Calculated properties

Compound; Space group; System; Functional; Computed smallest direct gap [eV]; measured
CuAgAl2Se4; I-4; -1% biaxial strain in the (001) plane; PBEsol; 0.928; -
orthorhombic Mg1 O3 Zn2; Cmc21; Cmc21 order with 33% unlike pairs; PBEsol; 1.233; Mg1 O3 Zn2 (alloy, P63mc): band gap 3.99 eV (film, optical transmission)
orthorhombic K1 La1 O6 Ti2; Amm2; +1% uniaxial strain along [100]; PBE; 2.085; -
titanium(IV) oxide(B); C2/m; -3% uniaxial strain along [010]; GFN1-xTB (tight binding); 2.187; unstrained TiO2 (anatase, I41/amd): smallest direct gap 3.5 eV
monoclinic ordered Pb3CdS1.5Se2.5; Pm; -; HSE06@PBE; 0.926; -
2H-zinc monosulfide; -; -; PBEsol; 2.022; band gap 3.91 eV (2H, 2 K, gap at Gamma)
triclinic ordered YGaAl0.5In0.5N3; P1; +1.5% uniaxial strain along [001]; LDA; 2.335; -
trigonal C2 K2 Pt1; P-3m1; +2% uniaxial strain along [11-20]; r2SCAN; 1.069; -
vacancy-ordered double perovskite rubidium hexabromostannate(IV); -; +3% biaxial strain in the (110) plane, other dimensions held; PBE0@PBE; 3.096; -
monoclinic ordered In0.5Ga1.5O3; Cm; +1.5% biaxial strain in the (001) plane, other dimensions held; HSE06@PBE; 3.034; In0.5Ga1.5O3 (alloy, monoclinic beta-Ga2O3 type (dominant), C2/m): band gap 4.55 eV (film)
monoclinic Al1 Ga2 N3; Cm; +1.5% biaxial strain in the (001) plane, other dimensions held; PBE0@PBE; 4.088; Al1 Ga2 N3 (alloy, P63mc): band gap 4.09 eV (film, photoluminescence peak)
cubic perovskite caesium lead fluoride; -; -0.75% biaxial strain in the (001) plane; HSE06@PBE; 3.535; -